DFT results

DFT-r2SCAN gives Rb3Mn2P2F in I4/mmm a total magnetic moment per atom of 0.00 Bohr magnetons per atom.
DFT-r2SCAN gives Na5Mg3Mn2Se10 in C2/m a volumetric mass density of 4.15 g/cm³, an energy relative to competing phases of 34 meV per atom, a cohesion energy of 3.22 eV per atom and a D(EF) of 0.29 per eV per atom.
DFT-PBE predicts that Ta7Fe6 in R-3m has a total magnetic moment per atom of 0.00 Bohr magnetons per atom.
Experimentally, LiTaO3 (R3c) has a volume of 10.56 Å³/atom (diffraction). DFT-PBE predicts that ilmenite-type LiTaO3 has an average volume per atom of 11.6 A^3/atom.
r2SCAN+rVV10 gives LiAg2PS4 in I222 a volumetric mass density of 4.04 g/cm³, an energy relative to competing phases of 21 meV per atom and a cohesion energy of 3.48 eV per atom.
r2SCAN+U gives KTiTaO5 in P21/m a volumetric mass density of 4.74 g/cm³ and an energy relative to competing phases of 73 meV per atom.
DFT-r2SCAN gives Cr3GeN in Pmc21 a maximum local magnetic moment of 2.67 μB, a magnetization of 0.00 T, a magnitude of the spin polarization at the Fermi level of 0.0 % and an energetic preference for ferromagnetism over the lowest-lying alternative ordering of -155 meV per magnetic atom.
r2SCAN+U predicts that Na3AlCr2O6 in C2/m has a calculated electronic band gap of 3.65 eV.
r2SCAN+rVV10 predicts that CdAsP in P4322 has a formation enthalpy of -0.15 eV per atom.
In the lab, PbS (rocksalt, Fm-3m) shows a smallest direct gap of 0.41 eV (300 K). DFT-HSE06 predicts that PbS in Cmcm has a calculated direct band gap of 1.68 eV.
DFT-HSE06 gives LiAlS2 in P41212 a calculated direct band gap of 4.99 eV, a volumetric mass density of 1.98 g/cm³ and an energy relative to competing phases of 29 meV per atom.
DFT-r2SCAN gives CaFeOS in P63mc a maximum local magnetic moment of 2.95 μB, a magnetization of 0.00 T and an energetic preference for ferromagnetism over the lowest-lying alternative ordering of -57 meV per magnetic atom.
As measured, UPSe (I4/mmm) has a saturation moment per atom of 0.3433 μB (5 K, spontaneous moment from easy-axis magnetisation). DFT-r2SCAN predicts that UPSe in P4/nmm has a total magnetic moment per atom of 0.67 Bohr magnetons per atom.
r2SCANh gives Li3ZnAlS4 in P21 a calculated direct band gap of 4.87 eV and a volumetric mass density of 2.41 g/cm³.
r2SCAN+rVV10 gives Pb9C36ClF17 in P1 a bulk modulus K of 78 GPa.
DFT-PBE predicts that ZrVAs in Pnma has an average volume per atom of 16.6 A^3/atom.